Simulation summary

With SevenNet-l3i5 (machine-learned potential), we obtain for NiAs-type MoN (-0.8% biaxial strain parallel to (11-20)) an atomic volume of 10 Å³ per atom. In the lab, unstrained MoN (P63mc) shows a volume of 10.01 Å³/atom (diffraction).